Calculated properties

According to DFT (PBEsol), rhombohedral BeS₄Te₂Zn₅ (R3) has an absorption edge at α = 10 μm⁻¹ of 3.031 eV, a reflectance at 589 nm of 25.73 %, a RI at 589 nm of 3.057, an extinction coefficient k at 589 nm of 0.072, a RI at 193 nm of 1.995 and an extinction coefficient k at 193 nm of 2.437.

At the r2SCAN meta-GGA level, PdGeS (Pca21) (+1.5% biaxial strain in the (010) plane) shows an absorption edge at α = 10 μm⁻¹ of 0.967 eV, a reflectance at 589 nm of 54.59 %, a RI at 589 nm of 4.837, an extinction coefficient k at 589 nm of 2.922, a RI at 193 nm of 1.409 and an extinction coefficient k at 193 nm of 1.722.

At the r2SCAN-L level, trigonal ordered Hf₀.₅Ti₀.₅SiC₂ (P3m1) shows an absorption edge at α = 10 μm⁻¹ of 1.268 eV, a reflectance at 589 nm of 30.94 %, a RI at 589 nm of 3.341, an extinction coefficient k at 589 nm of 0.713, a RI at 193 nm of 2.441 and an extinction coefficient k at 193 nm of 2.253.

At the HSE06 hybrid DFT level, orthorhombic O₉Pb₂SnTi₃ (Cmmm) shows an absorption edge at α = 10 μm⁻¹ of 3.739 eV, a reflectance at 589 nm of 22.33 %, a RI at 589 nm of 2.792, an extinction coefficient k at 589 nm of 0.000, a RI at 193 nm of 2.511 and an extinction coefficient k at 193 nm of 1.810.

According to mBJ, monoclinic Ca₄HfO₈Pt (P2/m) has an absorption edge at α = 10 μm⁻¹ of 4.208 eV, a reflectance at 589 nm of 11.83 %, a RI at 589 nm of 2.048, an extinction coefficient k at 589 nm of 0.000, a RI at 193 nm of 1.839 and an extinction coefficient k at 193 nm of 0.534.

At the HSE06 hybrid DFT level, MgPbP2 (I-42d) shows an absorption edge at α = 10 μm⁻¹ of 2.059 eV, a reflectance at 589 nm of 36.18 %, a RI at 589 nm of 3.937, an extinction coefficient k at 589 nm of 0.549, a RI at 193 nm of 1.800 and an extinction coefficient k at 193 nm of 2.459.

At the DFT (PBEsol) level, rhombohedral F₃O₃TeTl₃ (R3) shows an absorption edge at α = 10 μm⁻¹ of 2.622 eV, a reflectance at 589 nm of 17.15 %, a RI at 589 nm of 2.414, an extinction coefficient k at 589 nm of 0.000, a RI at 193 nm of 2.083 and an extinction coefficient k at 193 nm of 1.262.

According to SCAN, K2NiF4-type Ba₂O₄Sn has an absorption edge at α = 10 μm⁻¹ of 4.572 eV, a reflectance at 589 nm of 11.85 %, a RI at 589 nm of 2.050, an extinction coefficient k at 589 nm of 0.000, a RI at 193 nm of 2.510 and an extinction coefficient k at 193 nm of 0.764.

At the HSE06 hybrid DFT level, CsKGe2As2 (P3m1) shows an absorption edge at α = 10 μm⁻¹ of 1.895 eV, a reflectance at 589 nm of 34.94 %, a RI at 589 nm of 3.707, an extinction coefficient k at 589 nm of 0.796, a RI at 193 nm of 1.269 and an extinction coefficient k at 193 nm of 2.055.

According to HSE06+D3(BJ), SiO2 (P-3m1) has an absorption edge at α = 10 μm⁻¹ of 9.812 eV, a reflectance at 589 nm of 6.068 %, a RI at 589 nm of 1.654, an extinction coefficient k at 589 nm of 0.000, a RI at 193 nm of 1.750 and an extinction coefficient k at 193 nm of 0.000. Experiment gives SiO2 (quartz, P3121) a refractive index of 1.54 (at 633 nm).

According to WC, trigonal ordered Mg₂Zn₀.₅Hg₀.₅As₂ (P3m1) has an absorption edge at α = 10 μm⁻¹ of 1.359 eV, a reflectance at 589 nm of 44.95 %, a RI at 589 nm of 4.492, an extinction coefficient k at 589 nm of 1.573, a RI at 193 nm of 0.887 and an extinction coefficient k at 193 nm of 2.342.

At the DFT (PBEsol) level, sillimanite (Al₂O₅Si) (Pnma) shows an absorption edge at α = 10 μm⁻¹ of 6.618 eV, a reflectance at 589 nm of 7.186 %, a RI at 589 nm of 1.732, an extinction coefficient k at 589 nm of 0.000, a RI at 193 nm of 2.045 and an extinction coefficient k at 193 nm of 0.115. As measured, it has a refractive index of 1.66 (sillimanite, at 589 nm, single average value).

At the HSE06 hybrid DFT level, trigonal As₄Ca₃Cu₂Mg₂ (P3̄m1) shows an absorption edge at α = 10 μm⁻¹ of 2.505 eV, a reflectance at 589 nm of 32.09 %, a RI at 589 nm of 3.596, an extinction coefficient k at 589 nm of 0.241, a RI at 193 nm of 1.623 and an extinction coefficient k at 193 nm of 2.303.

According to HLE16, orthorhombic CoCu₂I₄ (Fmm2) has an absorption edge at α = 10 μm⁻¹ of 1.150 eV, a reflectance at 589 nm of 11.74 %, a RI at 589 nm of 1.750, an extinction coefficient k at 589 nm of 0.607, a RI at 193 nm of 2.169 and an extinction coefficient k at 193 nm of 0.766.

At the r2SCAN meta-GGA level, orthorhombic ordered MgS₀.₂₅Se₀.₅Te₀.₂₅ (Ama2) shows an absorption edge at α = 10 μm⁻¹ of 4.364 eV, a reflectance at 589 nm of 14.89 %, a RI at 589 nm of 2.256, an extinction coefficient k at 589 nm of 0.000, a RI at 193 nm of 2.194 and an extinction coefficient k at 193 nm of 1.606.

At the DFT (PBEsol) level, Ag3PO4 (P-43n) (-0.8% uniaxial strain along [001]) shows an absorption edge at α = 10 μm⁻¹ of 3.613 eV, a reflectance at 589 nm of 15.47 %, a RI at 589 nm of 2.278, an extinction coefficient k at 589 nm of 0.185, a RI at 193 nm of 1.824 and an extinction coefficient k at 193 nm of 0.985. Experimentally, unstrained Ag3PO4 (P-43n) has a refractive index of 1.975 (powder, at 589 nm, grain immersion in index oils).

According to r2SCAN meta-GGA, MgZnSi2O6 (P3m1) has an absorption edge at α = 10 μm⁻¹ of 4.304 eV, a reflectance at 589 nm of 10.33 %, a RI at 589 nm of 1.946, an extinction coefficient k at 589 nm of 0.031, a RI at 193 nm of 2.002 and an extinction coefficient k at 193 nm of 0.485.

According to HSE06 hybrid DFT, orthorhombic Ba₂Bi₂O₅ (Ima2) has an absorption edge at α = 10 μm⁻¹ of 3.499 eV, a reflectance at 589 nm of 16.23 %, a RI at 589 nm of 2.349, an extinction coefficient k at 589 nm of 0.001, a RI at 193 nm of 1.952 and an extinction coefficient k at 193 nm of 1.191.

At the rev-vdW-DF2 level, tetragonal BiFeO₃ shows an absorption edge at α = 10 μm⁻¹ of 1.360 eV, a reflectance at 589 nm of 30.19 %, a RI at 589 nm of 3.104, an extinction coefficient k at 589 nm of 0.971, a RI at 193 nm of 1.691 and an extinction coefficient k at 193 nm of 2.012. Experimentally, BiFeO3 (rhombohedral perovskite, R3c) has a refractive index of 2.6 (at 445 nm, 298 K, approximate peak value, sol-gel film on Si, trace Bi2Fe4O9, spectroscopic ellipsometry).

At the RS-DDH level, RbBaP (F-43m) shows an absorption edge at α = 10 μm⁻¹ of 2.732 eV, a reflectance at 589 nm of 21.98 %, a RI at 589 nm of 2.765, an extinction coefficient k at 589 nm of 0.023, a RI at 193 nm of 0.919 and an extinction coefficient k at 193 nm of 1.262.

At the HSE06 hybrid DFT level, SrN6 (P21/m) (+0.5% uniaxial strain along [100]) shows an absorption edge at α = 10 μm⁻¹ of 5.624 eV, a reflectance at 589 nm of 10.14 %, a RI at 589 nm of 1.934, an extinction coefficient k at 589 nm of 0.000, a RI at 193 nm of 3.252 and an extinction coefficient k at 193 nm of 1.503.

At the TM level, rhombohedral C₂CaO₆Pb (R3̄) shows an absorption edge at α = 10 μm⁻¹ of 4.382 eV, a reflectance at 589 nm of 10.45 %, a RI at 589 nm of 1.955, an extinction coefficient k at 589 nm of 0.000, a RI at 193 nm of 2.164 and an extinction coefficient k at 193 nm of 0.879.

According to r2SCAN+D3(BJ), trigonal Al₅As₄InP₂ (P3m1) has an absorption edge at α = 10 μm⁻¹ of 2.997 eV, a reflectance at 589 nm of 28.37 %, a RI at 589 nm of 3.278, an extinction coefficient k at 589 nm of 0.067, a RI at 193 nm of 1.505 and an extinction coefficient k at 193 nm of 2.816.

At the DFT (PBEsol) level, tetragonal Ba₃GeS₄ (P4/mmm) shows an absorption edge at α = 10 μm⁻¹ of 1.869 eV, a reflectance at 589 nm of 36.13 %, a RI at 589 nm of 3.624, an extinction coefficient k at 589 nm of 1.146, a RI at 193 nm of 2.246 and an extinction coefficient k at 193 nm of 1.475.

At the B1WC level, Al2GeS (I-42d) (at 4 GPa) shows an absorption edge at α = 10 μm⁻¹ of 2.918 eV, a reflectance at 589 nm of 28.50 %, a RI at 589 nm of 3.291, an extinction coefficient k at 589 nm of 0.002, a RI at 193 nm of 1.850 and an extinction coefficient k at 193 nm of 2.424.

According to GW (G0W0 from PBEsol), LiAgAl2Sn2Se8 (Imm2) has an absorption edge at α = 10 μm⁻¹ of 2.684 eV, a reflectance at 589 nm of 24.64 %, a RI at 589 nm of 2.927, an extinction coefficient k at 589 nm of 0.342, a RI at 193 nm of 2.083 and an extinction coefficient k at 193 nm of 2.318.

According to TASK, monoclinic La₂O₇Si₂ (C2/m) (10 GPa) has an absorption edge at α = 10 μm⁻¹ of 7.093 eV, a reflectance at 589 nm of 6.996 %, a RI at 589 nm of 1.719, an extinction coefficient k at 589 nm of 0.000, a RI at 193 nm of 1.968 and an extinction coefficient k at 193 nm of 0.000. As measured, La2O7Si2 (phase not stated) at ambient pressure has a refractive index of 1.752 (at 589 nm, least principal value).

At the r2SCAN0 level, FrLiHgS2 (I-4m2) (on the lattice of FrLiHgSe2) shows an absorption edge at α = 10 μm⁻¹ of 3.418 eV, a reflectance at 589 nm of 14.63 %, a RI at 589 nm of 2.239, an extinction coefficient k at 589 nm of 0.000, a RI at 193 nm of 2.237 and an extinction coefficient k at 193 nm of 0.674.

According to r2SCAN meta-GGA, rhombohedral La₂MgO₆Zr (R3̄) ((0001) plane strained biaxially by +1.5%, remaining dimensions unchanged) has an absorption edge at α = 10 μm⁻¹ of 5.101 eV, a reflectance at 589 nm of 13.55 %, a RI at 589 nm of 2.165, an extinction coefficient k at 589 nm of 0.000, a RI at 193 nm of 2.403 and an extinction coefficient k at 193 nm of 0.989.

At the sX-LDA level, β-Bi₂O₃ shows an absorption edge at α = 10 μm⁻¹ of 3.545 eV, a reflectance at 589 nm of 18.50 %, a RI at 589 nm of 2.510, an extinction coefficient k at 589 nm of 0.000, a RI at 193 nm of 2.237 and an extinction coefficient k at 193 nm of 1.503. Experimentally, Bi2O3 (P21/c) has a refractive index of 2.48 (at 580 nm).

At the PBE0 level, orthorhombic PbSe₂ (Pbcn) shows an absorption edge at α = 10 μm⁻¹ of 1.663 eV, a reflectance at 589 nm of 32.43 %, a RI at 589 nm of 3.494, a RI at 193 nm of 1.612 and an extinction coefficient k at 193 nm of 2.688.

At the OFR2 level, SnTe (P63/mmc) (started as wurtzite) shows an absorption edge at α = 10 μm⁻¹ of 0.856 eV, a reflectance at 589 nm of 48.78 %, a RI at 589 nm of 3.490, an extinction coefficient k at 589 nm of 2.663, a RI at 193 nm of 1.333 and an extinction coefficient k at 193 nm of 1.554. Measurements on SnTe (Fm-3m) find a refractive index of 6.5 (at 1000 nm, 298 K).